DFT results

Formula, Space group, System, Theory, Remark, Result, observed
TaSTe, "I-4m2, #119", "(001) facet, 5.2 Å thick film", r2SCAN, doubtful: it includes the strain energy of another functional's geometry, surface energy 0.35 J/m2, -
FeCoN, "Pmn2_1, #31", "(100) facet, 7.0 Å thick film", PBE, -, density of states within about 0.2 eV of the Fermi level 1.044 states/eV per atom; spin polarisation near the Fermi level -39.69 %; largest spin moment on one atom 2.374 μB, -
GeCrTe3, -, "Cr-site Al in a sheet, 16.7% Al-doped", PBE, -, ionization energy 4.95 eV, -
palladium tetrafluoride, "I4_1md, #109", "(100) facet, 13.2 Å thick film", PBEsol, -, surface energy 0.65 J/m2, -
zinc telluride, "F-43m, #216", "(110) facet, 6.6 Å thick film", HSE06@PBE, -, ionization energy 5.77 eV, ionisation energy = 5.76 eV ((110) face)
Ga2CS, R3m, "(11-20) surface, 10.5 Å film", revPBE+D3(BJ), -, calculated smallest direct gap 1.093 eV, -
Hf2TiS6, "C2/m, #12", "isolated sheet, 1 monolayer", rev-vdW-DF2, -, ionization energy 6.36 eV, -
Ga2SeS, "P3m1, #156", "isolated sheet, 3L", HSE06@PBE, -, calculated smallest direct gap 2.146 eV, -
alpha-cristobalite SiO2, P41212, "(001) surface, 10.6 Å film", PBE, -, mean distance to the nearest neighbour 1.611 Å; distance between the film's outermost nuclei 9.887 Å; shortest distance between two atoms 1.533 Å, -
manganese aluminum boride MAB phase, -, "(100) facet, 7.2 Å thick film", PBE, -, net moment 0.64 μB/atom, -
TiW7, "Cmmm, #65", "(010) facet, 4.5 Å thick film", PET-OMAD-S (machine-learned potential), -, surface energy 3.14 J/m2, -
CaCuP, P63/mmc, "Si substituting for P, 1 in 8", SevenNet-0 (machine-learned potential), -, substitution energy 1.54 eV, -
CoPt, "R-3m, #166", -, MEAM (force field), -, volume 13.6 Å³/atom, CoPt (P4/mmm): volume = 13.34 Å³/atom (diffraction)
MnNiP, "P-62m, #189", "P-site Se (next to 6 Mn and 3 Ni), 1 in every 9 substituted", PBE, -, density of states within about 0.4 eV of the Fermi level 0.692 states/eV per atom; spin polarisation near the Fermi level -35.00 %; net spin moment of the cell 21.92 μB; largest spin moment on one atom 2.447 μB, -
Zn2SeTe, R3m, "Cd substituting for Zn (next to 1 Se and 3 Te), 1 in 14", HSE06@PBE, -, calculated widest gap near the Fermi level 1.268 eV; calculated gap between filled and empty levels 1.268 eV, "undoped ZnSe0.5Te0.5 (alloy, F-43m): band gap = 2.3 eV"
RuCoAl2, P4/mmm, -, PBEsol, -, volume 12.3 Å³/atom, -
Sc3AlInN5, Cm, -, LDA, -, hole mass (harmonic mean over directions) 0.592 m_e, -
inverse Heusler Mn2RuSi, -, "(110) facet, 8.1 Å thick film", r2SCAN, -, net moment 1.73 μB/atom, -
cubic BAs, F-43m, "(110) surface, 5.1 Å film", PBE, -, surface energy 1.49 J/m2, -
tellurium, -, "(10-11)-oriented slab, ca. 15 Å thick, outermost tellurium exchanged for selenium", PBEsol, -, density of states within about 0.2 eV of the Fermi level 0.467 states/eV per atom, -
Cd2HfO4, "Pbam, #55", -, MACE-MPA-0 (machine-learned potential), -, volume 13.6 Å³/atom, -
SnGeSi14, "P-42m, #111", "Si-site Sb (site 5 of 5), 1 in every 28 substituted", PBEsol, -, substitution energy 0.74 eV, -
Mg3Cd3SeTe5, "Cm, #8", -, PBEsol, -, hole mass (harmonic mean over directions) 0.329 m_e; energy of mixing from Cd6SeTe5 and Mg6SeTe5 in the Cm structure 3.024 meV/atom, -
Fe2CoPd, Cmcm, -, PBEsol, -, volume 12.2 Å³/atom, -